DFT results

Formula  Space group  Functional  V/N [Å³/atom]  expt.
strontium nickel tungsten oxide (Sr2NiWO6)  I4/m  r²SCAN  12.2  volume = 12.22 Å³/atom (diffraction)
LuScPd  I41/amd  BEEF-vdW  21.9  -
AgCuHgGeS4  I-4  HSE  21.7  -
CsLi3Si4O10  C2/m  r2SCAN+rVV10  13.8  -
Pb2O3  R-3  HSE  19.7  Pb2O3 (P21/c): volume = 15.28 Å³/atom (diffraction)
Li3Ti3Ta5Ir8Si8  Pmm2  r²SCAN  15.5  -
Sc-Ir compound Sc3Ir  Pnma  r²SCAN  21.4  -
Cs2Mg2AlSbTe3  Cm  HSE06+D3  34.5  -
Ga2Sb4O9  P21  r2SCAN+rVV10  13.6  -
Nb2NiSeS4  Cmcm  r2SCAN+rVV10  20.1  -
actinium rhodium silicide (AcRhSi3)  C2/m  r²SCAN  18.9  -
dysprosium scandium sulfide (Dy3ScS6)  Ia-3  r²SCAN  24.4  -
Zr2N2Te  P-3m1  r2SCAN+rVV10  16.6  -
Mg3Si2B14  Pm  r2SCAN+rVV10  10.3  -
sodium niobium oxide (NaNb2O4)  Pnnm  r²SCAN  12.7  -
TlAl7Cr8Sb8O48  Cmm2  r²SCAN  10.2  -
strontium nickel oxide (Sr18Ni9O35)  Immm  r²SCAN  12.9  -
Sr15AcCr15AtO64  P-4  r²SCAN  14.1  -
HgAl2O4  Fd-3m  r2SCAN+rVV10  10.7  -
aluminum titanium oxide (AlTi3O8)  P-4m2  r2SCAN+U  11.2  -
titanium silicide (TiSi2)  I4/mmm  r²SCAN  14.1  TiSi2 (Fddd): volume = 14.14 Å³/atom (diffraction)
Ag2Al6AsP3S4  Pmc21  r²SCAN  21.2  -
Cu2SiS3  Cmc21  r2SCAN+rVV10  17.2  -
K4Ba8SbAs3O4  Pm  r2SCAN+rVV10  29.1  -
Co  Fm-3m  r²SCAN  10.8  volume = 11.13 Å³/atom (291 K, diffraction)
barium lanthanum nickel sulfide (BaLa2NiS2)  P-3m1  r²SCAN  27.9  -
MgGaAlO4  P4122  r²SCAN  9.6  -
Lu6Mg5Ge5O24  I-42d  r²SCAN  11.4  -
In2(CN2)3  R-3c  r²SCAN  14.1  -
niobium molybdenum silicide (NbMoSi)  P-62m  r²SCAN  15.4  -
potassium titanium oxide (KTi4O6)  P21/m  r²SCAN  12.6  -
Rh2Ge3Te2Se  P-1  r2SCAN+rVV10  21.9  -